Simulation summary

1. simple cubic Bi: PET-OMat-S (machine-learned potential) volume per atom 35.3 Å^3/atom; vs experimental value: Bi (R-3m): volume 35.38 Å³/atom (diffraction)
2. Al2CuRu [Cmme, no. 67]: r2SCAN meta-GGA volume per atom 13.2 Å^3/atom
3. Si9Ge3N16 [P1], -0.5% biaxial strain in the (100) plane: GFN1-xTB (tight binding) volume per atom 11.7 Å^3/atom
4. Zr2SnC MAX phase [P63/mmc]: r2SCAN meta-GGA volume per atom 18.1 Å^3/atom
5. Zr3SrO6 [P4/mmm, no. 123]: PBEsol+U volume per atom 13.7 Å^3/atom
6. L12-ordered Pd3Co, at a pressure of 4 GPa: EAM (force field) volume per atom 13.7 Å^3/atom
7. low clinoenstatite MgSiO3, +0.8% biaxial strain parallel to (010): SevenNet-l3i5 (machine-learned potential) volume per atom 10.9 Å^3/atom; vs experimental value: unstrained MgSiO3 (P21/c): volume 10.41 Å³/atom (diffraction)
8. MgCu2 [Fd-3m], at 20 GPa: SevenNet-l3i5 (machine-learned potential) volume per atom 12.3 Å^3/atom; vs experimental value: MgCu2 (Fd-3m) at ambient pressure: volume 14.42 Å³/atom (diffraction)
9. Nb2Hf3N5 [R-3m, no. 166], at a pressure of 3 GPa: PET-OMAD-S (machine-learned potential) volume per atom 10.9 Å^3/atom
10. LiCaAgAl [F-43m], at 10 GPa: DFT (PBE) volume per atom 17.2 Å^3/atom
11. Cu2InGaSe4 [I-4]: PET-OMat-S (machine-learned potential) volume per atom 24.0 Å^3/atom
12. Al2AsSb [R3m, no. 160], -0.75% biaxial strain parallel to (0001): DFT (PBE) volume per atom 26.5 Å^3/atom
13. Ni4Pt [R-3m, no. 166], +2% biaxial strain parallel to (0001): EAM (force field) volume per atom 11.9 Å^3/atom
14. Zr2CAl MAX phase [P63/mmc]: PW91 volume per atom 17.5 Å^3/atom
15. MoHfN2 [P-3m1, no. 164], +1% biaxial strain parallel to (11-20): PET-MAD-S 1.6 (machine-learned potential) volume per atom 11.2 Å^3/atom
16. GaAlY2N4 [R3m, no. 160]: PET-OMat-S+D3(BJ) (machine-learned potential) volume per atom 11.6 Å^3/atom